Ti6Bi2N (space group P-3m1), (0001) surface, 4.8 Å film
functional: r²SCAN+rVV10+SOC
E_vac − EF: 4.03 eV

Hf4C3Ge (space group P63/mmc), neutral C vacancy (site 1 of 2), 48-atom cell
functional: DFT (r2SCAN)
density of states within about 0.4 eV of the Fermi energy: 0.253 states/eV per atom

tetragonal Sc4CS3(1 0 0) surface (space group I4/mmm), 10.1 Å thick film
functional: hybrid DFT (HSE06)
E_vac − EF: 2.64 eV

tetragonal Sc3PdNi2 (space group P4/mmm)
functional: DFT (PBEsol)
cell volume per atom: 16.0 A^3/atom

rutile SnO2 (space group P42/mnm), Te_Sn, 1/8 substitution
functional: r²SCAN+rVV10
calculated maximum gap around the Fermi energy: 1.179 eV
calculated energy gap between occupied and unoccupied states: 1.179 eV
measured: undoped SnO2 (P42/mnm): band gap 3.6 eV (300 K, optical)

cubic Ca4H3F5 (space group P-43m)
functional: r²SCAN+rVV10
threshold energy for strong absorption (10 per micrometer): 5.660 eV
reflectivity at 589 nm: 5.767 %
index of refraction at 589 nm: 1.632
absorption index k at 589 nm: 0.000
index of refraction at 193 nm: 1.546
absorption index k at 193 nm: 0.319

ZrS2 (space group R-3m)
functional: rev-vdW-DF2
cell volume per atom: 23.0 A^3/atom

monoclinic InGa2AlP3N (space group Cm)
functional: hybrid DFT (HSE06)
calculated band gap: 0.75 eV

monoclinic Cu2HgSnSSe3 (space group Cm)
functional: hybrid DFT (HSE06)
calculated maximum gap around the Fermi energy: 0.413 eV
calculated energy gap between occupied and unoccupied states: 0.413 eV

tetragonal Ti4Pd (space group I4/mmm), W_Ti (next to 1 Pd and 13 Ti), 1/20 substitution
functional: PET-OMat-S (machine-learned potential)
substitution energy: -0.15 eV

tetragonal Hf2PdCu2 (space group P4/mbm)
functional: SevenNet-l3i5 (machine-learned potential)
remark: doubtful: it relaxed to a cell whose proportions differ from the given one's by over 8%; without LO-TO splitting
highest Γ-point phonon frequency: 285 cm⁻¹

monoclinic HfZrCoAs (space group P21/m)
functional: PBEsol+DMFT
largest lasting magnetic moment of any d shell in the paramagnetic regime: 0.112 μ_B
largest instantaneous d-shell magnetic moment: 1.444 μ_B
effective mass enhancement: 1.121

cubic La2CrGa6 (space group Fm-3m), V_La (q = 0), simulation box of 36 atoms
functional: DFT (PBEsol)
remark: not the ground state
mean outward relaxation of the nearest neighbours around the defect: -0.236 Å
largest atomic shift in the host crystal: 0.261 Å

rhombohedral ScFe6Ge4 (space group R-3m), Si_Ge (10-fold site), 1/16 substitution
functional: PBEsol+DMFT
remark: not the ground state
largest lasting magnetic moment of any d shell in the paramagnetic regime: 1.573 μ_B
largest instantaneous d-shell magnetic moment: 2.226 μ_B

triclinic In5Ga2Te5Se2 (space group P1), V_In (q = 0) (site 2 of 5), simulation box of 42 atoms
functional: DFT (PBEsol)
mean outward relaxation of the nearest neighbours around the defect: -0.039 Å
largest atomic shift in the host crystal: 0.176 Å

monoclinic Cs2NH5 (space group Cm), V_H (q = 0) (site 1 of 4), simulation box of 32 atoms
functional: DFT (PBEsol)
cell spin magnetic moment: 1 μ_B
maximum local spin moment: 0.019 μ_B

rhombohedral BaRh2In(11-20) surface (space group R-3m), 11.5 Å thick film
functional: optB88-vdW
remark: doubtful: it includes the strain energy of another functional's geometry
specific surface energy: 1.04 J m-2

tetragonal Zr5Co2Ga (space group I4/mcm), Al_Ga, 1/4 substitution
functional: hybrid DFT (HSE06)
substitution energy: 0.52 eV

hexagonal YGaO3 (space group P63cm)
functional: DFT (LDA)
remark: doubtful: it includes the strain energy of another functional's geometry
ΔHf: -3.14 eV/atom

cubic TiMo3(1 1 0) surface (space group Fm-3m), 11.0 Å thick film
functional: DFT (PBEsol)
remark: doubtful
density of states within about 0.2 eV of the Fermi energy: 0.872 states/eV per atom

Sc2Zn3Al (space group P63/mmc), neutral Al-on-Sc antisite, 36-atom cell
functional: DFT (LDA)
density of states within about 0.4 eV of the Fermi energy: 0.736 states/eV per atom

MoRu7 (space group P-6m2), (11-20) surface, 4.1 Å film
functional: DFT (PBEsol)
specific surface energy: 3.40 J m-2

rhombohedral Ta2Mn3Ge (space group R-3m), V_Ge (q = 0), simulation box of 24 atoms
functional: DFT (LDA)
density of states within about 0.4 eV of the Fermi energy: 1.246 states/eV per atom
DOS spin polarization near EF: 31.27 %
cell spin magnetic moment: 8.548 μ_B
maximum local spin moment: 0.929 μ_B

tetragonal Ta2Ru3(1 1 0) surface (space group I4/mmm), 8.9 Å thick film
functional: rMS-RPBEl
E_vac − EF: 4.39 eV

Bi3S4 (space group R-3m), sheet, 1 layer
functional: HSE06+D3(BJ)
remark: doubtful
E_vac − EF: 4.80 eV

tetradymite-type Sb2SeTe2 (space group R-3m)
functional: DFT (LDA)
calculated energy gap between occupied and unoccupied states: 0.000 eV

L12 Ni3Ge (space group Pm-3m), Sb_Ni, 16.7% Sb-doped
functional: OFR2
density of states within about 0.4 eV of the Fermi energy: 0.617 states/eV per atom

tetragonal W2Rh3Zn (space group P4/mmm), V_Zn (q = 0), supercell size: 24 atoms, reference: pure elements
functional: PET-OMat-S (machine-learned potential)
formation energy E_f: 2.15 eV

Cs3Bi2 (space group C2/c), Sn substituting for Bi, 25% Sn
functional: hybrid DFT (HSE06)
density of states within about 0.4 eV of the Fermi energy: 0.735 states/eV per atom

tetragonal Sr2ScO3F (space group P4/nmm), V_Sr (q = 0) (5-fold site), supercell size: 28 atoms, reference: pure elements
functional: hybrid DFT (HSE06)
remark: doubtful: it includes the strain energy of another functional's geometry
formation energy E_f: 9.60 eV

orthorhombic SrMgSn (space group Pnma)
functional: mBEEF
cell volume per atom: 29.6 A^3/atom
measured: volume 29.35 Å³/atom (diffraction)

monoclinic SrSnS2 (space group P21/m)
functional: DFT (r2SCAN)
compression modulus: 43 GPa